Simulation summary

Experiment gives AlN (phase not stated) an electron affinity of 1.9 eV (clean surface, approximate). At the DFT-HSE06 level, the (110) surface of rock-salt AlN (7.2 Å slab) shows a conduction band minimum below the vacuum level of 3.39 eV.

At the DFT-HSE06 level, the (100) surface of ZrGeTe (space group P4/nmm, No. 129) (11.6 Å slab) shows an ionization potential (IP) of 4.25 eV.

At the DFT-PBE level, substitutional S on the N site (SN) in TiTaCN (space group R3m, No. 160) (site fraction 1/7) shows a D(E) averaged from about 0.4 eV below to about 0.4 eV above EF of 0.342 states/eV per atom.

According to DFT-PBE, Ba2ScNbO6 (space group P4/mmm, No. 123) has a length of lattice vector a of 4.141 Å, a unit cell dimension c of 8.370 Å, a ρ_calc of 5.884 g/cm3, an average nearest-neighbor distance of 2.187 Å and a mean nearest-neighbour (NN) distance of barium for a coordination number of 12 of 2.945 Å.

At the PW91 level, Cs2Sn2Cl3Br3 (space group Amm2, No. 38) shows an electron band mass of 0.17 m_0.

According to SCAN, HfW2TiO8 (space group P2/m) has a D(E) averaged from about 0.4 eV below to about 0.4 eV above EF of 0.509 states/eV per atom.

At the HSE06@PBE level, the (010) surface of GeSi2N4 (space group P21/m) (5.9 Å film) shows a conduction band minimum below the vacuum level of 4.10 eV.

Measurements on LiMnPO4 (Pnma) find an ordered moment of 4.29 μB (for Mn). According to AM05+U, LiMnPO4 (space group I-4) has a maximum local spin moment of 4.623 μB.